Q: What does r2SCAN+rVV10 give for a 2D sheet of BiSbSeTe2 (R3m) (2L) (remark: doubtful)?
A: The electron affinity is 4.07 eV.

Task: estimate the PBEsol+D3(BJ) result for Ag substituting for Li (site 1 of 2) in Li6CuAl (P-6m2) (16.7% Ag).
Answer: N(E) within ~0.4 eV of EF 0.324 states/eV per atom

Q: What does vdW-DF-C09 give for the (001) face of titanium nickel germanide TiNiGe (Pnma) (3.5 Å thick layer)?
A: The electron work function is 3.70 eV.

Q: What does SevenNet-l3i5 (machine-learned potential) give for HfO4Si (Pmma)?
A: The average volume per atom is 23.1 Å³ per atom.
In the lab, HfO4Si (I41/amd) shows a volume of 10.73 Å³/atom (diffraction).

Q: What does PET-OMat-S (machine-learned potential) give for the (11-20) face of C3Si (R3m) (4.2 Å thick layer)?
A: The specific surface energy is 1.86 J/m².

Q: What does DFT-PBEsol give for the niobium antimonide NbSb2 (C2/m)?
A: The heat of formation is -0.33 eV/atom.

Q: What does HSE06@PBE give for the (0001) face of phenacite-type Ge3N4 (4.7 Å thick layer)?
A: The theoretical lowest direct bandgap is 1.283 eV.

Q: What does DFT-PBEsol give for the (100) face of AsGa3P2 (Imm2) (5.8 Å thick layer)?
A: The specific surface energy is 0.86 J/m².

Q: What does DFT-r2SCAN give for zinc-blende Sn0.5Ge0.5?
A: The N(E) within ~0.4 eV of EF is 0.043 states/eV per atom.

Q: What does DFT-PBE give for LiO6SbSr3 (R-3c)?
A: The theoretical width of the largest electronic gap close to EF is 3.180 eV and the theoretical occupied-unoccupied gap is 3.180 eV.

Task: estimate the DFT-PBE result for neutral C_Si in C2SiTa (P3m1) (supercell of 36 atoms).
Answer: mean outward relaxation of the nearest neighbours around the defect -0.254 Å and largest displacement of a host atom 0.565 Å

Task: estimate the DFT-HSE06 result for Nb_Ti in titanium oxide TiO2 (P3121) (1 in every 9 substituted).
Answer: theoretical width of the largest electronic gap close to EF 4.467 eV, theoretical occupied-unoccupied gap 0.269 eV, total magnetization of the cell 0.999 μ_B and highest spin magnetic moment among all atomic sites 0.373 μ_B
In experiments on undoped TiO2 (phase not stated), the band gap is 3.0 eV (bulk).

Q: What does PBE+D3(BJ) give for neutral Se_Mo (next to 6 Se) in ordered MoSe1.5Te0.5 (Pmn21) (supercell of 24 atoms)?
A: The theoretical occupied-unoccupied gap is 0.000 eV.

Task: estimate the DFT-PBE result for the (100) face of tungsten iridium oxide WIrO4 (Cmmm) (9.8 Å thick layer).
Answer: electron work function 5.36 eV

Q: What does PW91 give for the (001) face of B1 OZn (4.3 Å thick layer) (remark: doubtful: it includes the strain energy of another functional's geometry)?
A: The specific surface energy is 0.52 J/m².

Task: estimate the DFT-HSE06 result for a (10-10)-oriented film of niobium nitride NbN (approx. thickness 10 Å, Hf instead of the outermost Nb).
Answer: theoretical electronic band gap 0.00 eV

Task: estimate the DFT-PBEsol result for Cu3Ni3SeS5 (P3m1).
Answer: average volume per atom 15.7 Å³ per atom

Q: What does DFT-PBEsol give for Bi_Sn (site 1 of 2) in tin nitride Sn3N4 (P31c) (1 in every 12 substituted) (remark: doubtful)?
A: The total magnetization of the cell is 0.387 μ_B and the highest spin magnetic moment among all atomic sites is 0.079 μ_B.

Task: estimate the TPSS result for the (100) face of BiCuOSe (P4/nmm) (7.8 Å thick layer).
Answer: IP 4.17 eV

Q: What does DFT-r2SCAN give for Sc substituting for W (site 1 of 3) in WSiC2 (P3m1) (8.33% Sc)?
A: The N(E) within ~0.4 eV of EF is 0.308 states/eV per atom.

Q: What does DFT-PBE give for the (010) surface of GaAl2AsSb2 (Imm2) (12.7 Å film)?
A: The theoretical lowest direct bandgap is 0.725 eV.

Task: estimate the DFT-r2SCAN result for F substituting for O (site 3 of 3) in β-Ga2O3 (C2/m) (1 in 18).
Answer: substitutional energy 1.13 eV

Q: What does DFT-PBEsol give for neutral V_O (next to 2 Ti and 1 Zr) in ordered Zr0.5Ti0.5O2 (I-4m2) (in-plane strain: -1% biaxial, plane: (001), cell size: 30 atoms, μi = μi(pure element))?
A: The energy of formation is 5.31 eV.

Q: What does DFT-PBEsol give for cubic ITl?
A: The theoretical width of the largest electronic gap close to EF is 1.351 eV and the theoretical occupied-unoccupied gap is 1.351 eV.
In the lab, ITl (Cmcm) shows a band gap of 2.8 eV.